Simulation summary

Q: What does r2SCAN+rVV10 give for orthorhombic FePt [Pmma, no. 51]?
A: The net magnetic moment μ is 0.0 μ_B/atom.
Measurements on FePt (L1_0, P4/mmm) find a saturation moment per atom of 1.7 μB (approximate value, magnetometry).

Q: What does DFT-r2SCAN give for monoclinic Ti5Mn3Ge4 [C2/m, no. 12] (remark: doubtful)?
A: The net magnetic moment μ is 0.5 μ_B/atom.

Q: What does DFT-PBEsol give for orthorhombic Co4AlIn2Ge [Pmmm, no. 47] (under biaxial strain of +1.5% in the (001) plane)?
A: The net magnetic moment μ is 0.2 μ_B/atom.

Task: estimate the HSE12s result for monoclinic Fe2CoGe [C2/m, no. 12].
Answer: net magnetic moment μ 2.1 μ_B/atom
As measured, Fe2CoGe (F-43m) has a saturation moment per atom of 1.25 μB (polycrystal, 5 K, SQUID magnetometry at 5 T).

Task: estimate the DFT-PBEsol result for tetragonal CoGa2Se4 [I-42m, no. 121] (under biaxial strain of -1.5% in the (001) plane).
Answer: net magnetic moment μ 0.0 μ_B/atom

Task: estimate the N12 result for FeRh2In [P4/mmm] (-4.5% uniaxial strain along [100], other dimensions held).
Answer: net magnetic moment μ 1.0 μ_B/atom

Task: estimate the OFR2 result for rhombohedral CrSbF6 [R-3, no. 148] (+4.5% [1-100]/[0001] shear strain).
Answer: net magnetic moment μ 0.4 μ_B/atom

Task: estimate the DFT (LDA) result for 2H-VS2.
Answer: net magnetic moment μ 0.0 μ_B/atom

Task: estimate the DFT-PBEsol result for LiFeF6 [P312].
Answer: net magnetic moment μ 0.4 μ_B/atom

Q: What does r2SCAN+rVV10 give for CsCl-type TiCo?
A: The net magnetic moment μ is 0.4 μ_B/atom.

Task: estimate the DFT (LDA) result for Mn3Pb [Fm-3m] (remark: not the ground state).
Answer: net magnetic moment μ 2.5 μ_B/atom

Task: estimate the DFT-HSE06 result for tetragonal MnCo2Ga3 [P4/mmm, no. 123] (ε_biax = -3.6% in the (110) plane, all other strains zero).
Answer: net magnetic moment μ 0.6 μ_B/atom

Q: What does DFT (LDA) give for orthorhombic FeO [Cmc21, no. 36] (in the unit cell of CoO)?
A: The net magnetic moment μ is 0.0 μ_B/atom.

Task: estimate the DFT-HSE06 result for monoclinic SrRuO4F [C2/m, no. 12].
Answer: net magnetic moment μ 0.1 μ_B/atom

Q: What does DFT-PBEsol give for monoclinic MgRuO4F [C2/m, no. 12]?
A: The net magnetic moment μ is 0.1 μ_B/atom.

Q: What does DFT-r2SCAN give for FeMn2Pt2Ni4 [Immm] (remark: not the ground state)?
A: The net magnetic moment μ is 1.5 μ_B/atom.

Task: estimate the SCAN+rVV10 result for orthorhombic Fr2Mn2BrCl5 [Amm2, no. 38] (remark: not the ground state).
Answer: net magnetic moment μ 1.0 μ_B/atom

Q: What does DFT-r2SCAN give for tetragonal Mn2As [P4/nmm, no. 129] (in the unit cell of Mn2Sb)?
A: The net magnetic moment μ is 2.8 μ_B/atom.

Task: estimate the DFT-HSE06 result for tetragonal NaMnSb [P4/nmm, no. 129] (-0.5% uniaxial strain parallel to [100]).
Answer: net magnetic moment μ 0.0 μ_B/atom

Q: What does vdW-DF-cx give for cubic Sr2LaFeO6 [Fm-3m, no. 225] (remark: not the ground state)?
A: The net magnetic moment μ is 0.3 μ_B/atom.

Task: estimate the DFT (LDA) result for Mg2EuAs2 [P-3m1] (-1.5% biaxial strain in the (0001) plane, other dimensions held).
Answer: net magnetic moment μ 1.4 μ_B/atom

Q: What does DFT-r2SCAN give for RbReCl6 [R-3] (-0.5% biaxial strain in the (10-10) plane)?
A: The net magnetic moment μ is 0.2 μ_B/atom.

Q: What does EV93 give for monoclinic CuSiS3 [C2/m, no. 12]?
A: The net magnetic moment μ is 0.1 μ_B/atom.

Q: What does N12 give for Pt7Ni [Fm-3m] (remark: doubtful)?
A: The net magnetic moment μ is 0.3 μ_B/atom.

Task: estimate the TASK result for orthorhombic GdScO3 [Pnma, no. 62] (+3% strain along [100], no Poisson relaxation).
Answer: net magnetic moment μ 1.4 μ_B/atom

Task: estimate the DFT-HSE06 result for D019 Fe3Ga.
Answer: net magnetic moment μ 2.2 μ_B/atom

Task: estimate the HSE12 result for VF2Cl2 [P2/c] (at 4.5 GPa).
Answer: net magnetic moment μ 0.2 μ_B/atom

Task: estimate the PBEsol+SOC result for monoclinic NiCo4Pd [P2/m, no. 10].
Answer: net magnetic moment μ 1.3 μ_B/atom

Task: estimate the DFT-HSE06 result for orthorhombic PtNi5 [Cmmm, no. 65].
Answer: net magnetic moment μ 0.8 μ_B/atom

Task: estimate the TASK result for A-Gd2O3 (ε_biax = -3.6% in the (10-10) plane, all other strains zero).
Answer: net magnetic moment μ 2.8 μ_B/atom

Task: estimate the TASK result for orthorhombic MgMnPt2 [Pmmm, no. 47] (4.5 GPa).
Answer: net magnetic moment μ 0.0 μ_B/atom

Task: estimate the DFT-HSE06 result for orthorhombic ordered GdP0.75Sb0.25 [Cmmm, no. 65].
Answer: net magnetic moment μ 3.5 μ_B/atom